compound	space group	case	observed	functional	calculated smallest direct gap [eV]
tetragonal zircon BiVO4	I41/amd	+1.6% biaxial strain in the (001) plane	-	DFT-PBEsol	2.689
Ca₄Bi₆O₁₃	Amm2, no. 38	-	band gap 2.82 eV (powder, diffuse reflectance)	hybrid DFT (HSE06)	2.987
ScAuO2	R-3m	-	-	GW (G0W0@HSE06)	3.313
CdHe₂HfF₆	Fm3̄m, no. 225	in the unit cell of CdHe₂TiF₆	-	DSH	13.67